Calculated properties

r²SCAN+rVV10 gives SnOS (#115) a calculated direct gap Eg,dir of 1.127 eV.
PBEsol predicts that TiWTa2 (C2/m) (C2/m order with 44% unlike pairs) has a DOS near EF (about ±0.4 eV) of 1.254 states/eV per atom.
PBE gives ordered WGe0.5Si1.5 (#74) a unit cell dimension a of 4.608 Å, a unit-cell edge length b of 9.229 Å, a unit-cell parameter c of 7.967 Å, a calculated density of 10.29 g/cm3, a mean distance to the closest neighbouring atom of 2.616 Å and a minimum first-shell coordination distance d_min of W of 2.602 Å.
RPBE predicts that AgCrO2 (C2/m) (on the lattice of NaCrO2) (remark: doubtful) has a conduction-band effective mass of 0.43 m_0.
SevenNet-l3i5 (machine-learned potential) gives Pb2BiNbO6 (I4/m) an E_form of -1.61 eV/atom.
PET-MAD-S 1.6 (machine-learned potential) gives rock-salt SnTe (Fm-3m) an atomic volume of 32.6 Å³/atom. In the lab, SnTe (Fm-3m) shows a volume of 31.11 Å³/atom (diffraction).
WC gives C15 Fe2Zr a DOS near EF (about ±0.2 eV) of 0.807 states/eV per atom, a near-EF spin polarization of -13.86 % and a maximum atom-resolved spin moment of 1.819 μB. Experiment gives it an ordered moment of 2.11 μB (for Fe, leaving out a diffuse negative magnetisation, at 4.2 K, by polarised neutron diffraction, on a single crystal).
PET-OMat-S (machine-learned potential) predicts that Nb7HfN8 (#10) has a lowest q = 0 optical phonon frequency ν_opt (minus sign if imaginary) of -168.7 cm-1.
LDA predicts that Pb2Na3 (#12) (remark: doubtful) has a DOS near EF (about ±0.2 eV) of 0.304 states/eV per atom.
PET-OMAD-S+D3(BJ) (machine-learned potential) gives GaInSeTe (#8) ((100) plane strained biaxially by +0.75%) a total energy per atom referenced to zero strain of 0.728 meV/atom and a mean biaxial stress (tension positive) of 0.582 GPa.
WC predicts that GeSiO4 (Cmmm) has a calculated energy gap of 3.00 eV.
PBE gives MgBa2F6 (#164) a calculated density of 4.412 g/cm3, a mean distance to the closest neighbouring atom of 2.369 Å, a unit cell dimension a of 4.281 Å, a unit-cell parameter c of 9.791 Å and a Ba-site bond length averaged over the 8 nearest neighbours of 2.675 Å.
LDA gives Cu3In3Sb2 (#25) an atomic volume of 20.5 Å³/atom.
rVV10 predicts that BiTeBr (#186) has an E_form of -0.62 eV/atom. Experimentally, BiTeBr (P3m1) has a formation enthalpy of -127.2 kJ/mol, or -0.4394 eV/atom (298 K, from decomposition vapour pressure data).
PBE gives NiPtMnFe (#47) ((001) plane strained biaxially by +3%) a DOS near EF (about ±0.4 eV) of 0.894 states/eV per atom and a maximum atom-resolved spin moment of 3.230 μB.
RPBE gives VScC2 (#166) ((10-10) plane strained biaxially by -2.4%) a DOS near EF (about ±0.2 eV) of 0.209 states/eV per atom and an avg. Fermi velocity vF of 4.283 10⁵ m/s.
HSE06 predicts that V2CuMnO7 (#5) has a maximum atom-resolved spin moment of 3.304 μB.
PBE predicts that TiTaCN (P4/mmm) (remark: without LO-TO splitting) has a top zone-centre optical mode of 605 cm-1.
LAK gives 27R-SiC (#160) ((0001) plane strained biaxially by +2%) a hole conductivity effective mass (directional harmonic mean) of 0.507 m_0. When unstrained SiC (phase not stated) is measured, the hole mass is 1 m_e (mean value).
PBE0 gives GaIn2PSb2 (#119) (uniaxially strained by -1% along [001]) a calculated energy gap of 1.04 eV.
LDA gives Bi2SnMg (#160) an avg. Fermi velocity vF of 4.147 10⁵ m/s.
MACE-MPA-0 (machine-learned potential) gives AlB2As2P (P3m1) (remark: without LO-TO splitting) a top zone-centre optical mode of 569 cm-1.
LDA predicts that GeBiSb3Te7 (P3m1) (remark: doubtful: it includes the strain energy of another functional's geometry) has an E_form of -0.11 eV/atom.
PBE gives Co9BaP5 (#194) an E_form of -0.63 eV/atom.
PET-OMat-S (machine-learned potential) predicts that HfErC4 (#47) ((010) plane strained biaxially by +1%) has an atomic volume of 10.5 Å³/atom.
LDA gives Al2SbAs (Pmn21) a conduction-band effective mass of 0.34 m_0.
TPSS predicts that TaWSe3Te (#156) (uniaxially strained by -1.6% along [11-20]) has a DOS near EF (about ±0.2 eV) of 0.692 states/eV per atom.
SCAN predicts that Pb3Sn2Si3 (#6) ((001) plane strained biaxially by -1.6%) has a calculated energy gap of 0.00 eV.
PET-OMat-S (machine-learned potential) gives ZnNi2Ti (#47) a Voigt–Reuss–Hill shear modulus of 41.92 GPa, a Young's modulus (Voigt–Reuss–Hill average) of 115.0 GPa, a Poisson's ratio νH in the Hill approximation of 0.372, a polycrystalline longitudinal sound velocity of 5.243 km/s, a transverse elastic wave velocity in the polycrystal of 2.368 km/s and a Debye temperature from elastic constants of 339.8 K.
r²SCAN gives AlGaIn2Sb4 (#115) a lowest q = 0 optical phonon frequency ν_opt (minus sign if imaginary) of 34.03 cm-1.
PBE gives SbBN2 (#59) a calculated density of 5.494 g/cm3, a mean distance to the closest neighbouring atom of 1.642 Å, a unit cell dimension a of 2.734 Å, a unit-cell edge length b of 4.644 Å, a unit-cell parameter c of 7.643 Å and a Sb-site bond length averaged over the 3 nearest neighbours of 2.272 Å.
HSE06@PBE predicts that GaHgSeTe (#5) has a calculated direct gap Eg,dir of 1.701 eV.